Computed values

Calculations on MnPdLaGe₂ (I-4m2) with r²SCAN yield a V/N of 19.6 Å³/atom. With r²SCAN, we obtain for InV₄SiC₂ (P-6m2) a V/N of 12.2 Å³/atom. Calculations on PbSn₃SSe₂Te (Pmm2) with HSE06 yield a V/N of 28.8 Å³/atom. With r2SCAN+rVV10, we obtain for V3Fe (Pm-3n) (-2.25% biaxial strain in the (001) plane) a V/N of 11.8 Å³/atom. Calculations on Ti6O (Cmmm) with r²SCAN yield a V/N of 14.9 Å³/atom. Experimentally, Ti6O (P-31m) has a volume of 15.43 Å³/atom (diffraction). Calculations on VTi₅C₆ (P-3m1) with PET-OMat-S (machine-learned potential) yield a V/N of 10.0 Å³/atom. With r²SCAN, we obtain for Au₃FrSeS (Cm) a V/N of 31.6 Å³/atom. With LDA, we obtain for LaMg4Ge3 (P4/mmm) a V/N of 21.0 Å³/atom. With rMS-RPBEl, we obtain for ZrTi3Si4 (Pm) a V/N of 15.7 Å³/atom. With r²SCAN, we obtain for Ni₂PdGe₄ (R-3m) a V/N of 15.2 Å³/atom. Calculations on InP (P63/mmc) (at 2 GPa) with r2SCAN+rVV10 yield a V/N of 20.4 Å³/atom. In the lab, InP (F-43m) at ambient pressure shows a volume of 25.27 Å³/atom (diffraction). With HSEsol, we obtain for Co4In3Ge (Pmmm) (remark: doubtful) a V/N of 14.5 Å³/atom. With LAK, we obtain for ZnLa2SiO6 (R-3) a V/N of 11.6 Å³/atom. With OFR2, we obtain for ZrSnNa₂S₄ (P2/m) a V/N of 21.3 Å³/atom. With r²SCAN, we obtain for CdRbAsBr₃Cl₃ (P1) a V/N of 33.6 Å³/atom. With r²SCAN, we obtain for Au₃PS₄ (I-42m) a V/N of 21.0 Å³/atom. With PET-OMAD-S (machine-learned potential), we obtain for Cd3Pt4Zn (I4/mmm) a V/N of 16.0 Å³/atom. With r2SCAN+D3(BJ), we obtain for TiHfSe₂Te₂ (P3m1) a V/N of 26.3 Å³/atom. With PBEsol, we obtain for Hg₂Cd₂MgTe₅ (R3m) (+2% biaxial strain in the (0001) plane) a V/N of 34.9 Å³/atom. Calculations on Li₂K₂SeTe (P4mm) with PBEsol yield a V/N of 26.3 Å³/atom. With MACE-MPA-0+D3(BJ) (machine-learned potential), we obtain for BiAgSr (P6₃/mmc) a V/N of 28.1 Å³/atom. Experiment gives it a volume of 29.10 Å³/atom (diffraction). With MS-PBEl, we obtain for Sn₂GaCuO₆ (R3) a V/N of 11.6 Å³/atom. With HSE06, we obtain for Al₆Ga₂Fe (P-62m) a V/N of 15.7 Å³/atom. With r²SCAN, we obtain for GaAlB2P4 (Amm2) a V/N of 15.8 Å³/atom.